rev-vdW-DF2 run on In2SeS (R3m) (remark: without LO-TO splitting) finished: highest-frequency Γ mode without LO–TO splitting = 257 cm⁻¹
PET-MAD-S 1.6 (machine-learned potential) run on cubic pyrochlore calcium pyrotantalate, [111] axis strained uniaxially by +0.8% finished: mean atomic volume = 12.9 A^3/atom; vs expt.: unstrained Ca2Ta2O7 (Fd-3m): volume 12.67 Å³/atom (diffraction)
HSE06 hybrid DFT run on bcc Sn (Im-3m), at 3 GPa finished: theoretical E_g = 0.00 eV; vs expt.: Sn (α) at ambient pressure: band gap 0.0 eV (0 K, direct)
rev-vdW-DF2 run on SnS2 (stannic sulfide), nanosheet finished: electron band mass = 0.38 m_e
GAM run on Sc2MnCuCd4 (Amm2) finished: density of states N(E) averaged over approximately E_F ± 0.2 eV = 0.669 states/eV per atom, spin polarization near E_F = -16.17 %, highest spin moment of any atom = 3.745 μ_B
DFT (PBEsol) run on GeIrF6 (R-3) finished: theoretical E_g = 0.00 eV
HSE06+BSE run on CH4N2Se (Pmc2_1) finished: exciton binding energy (lowest direct state) = 1.029 eV, optical gap (lowest bright exciton) = 3.392 eV, index of refraction at 589 nm (excitons included) = 2.051
r2SCAN meta-GGA run on BaBF5 (Pmn2_1), +0.5% (001) biaxial strain finished: theoretical lowest direct bandgap = 8.737 eV
rev-vdW-DF2 run on Sr2MgI6 (C2/m) (remark: without LO-TO splitting) finished: highest-frequency Γ mode without LO–TO splitting = 211 cm⁻¹
PET-OMAD-S (machine-learned potential) run on KAuH2S2 (Pm) (remark: without LO-TO splitting) finished: highest-frequency Γ mode without LO–TO splitting = 2494 cm⁻¹
DFT (PBEsol) run on MoCoB2 (Pnma) finished: density of states N(E) averaged over approximately E_F ± 0.4 eV = 0.506 states/eV per atom
r2SCAN+rVV10 run on NbZn4 (R-3m) finished: density of states N(E) averaged over approximately E_F ± 0.2 eV = 0.457 states/eV per atom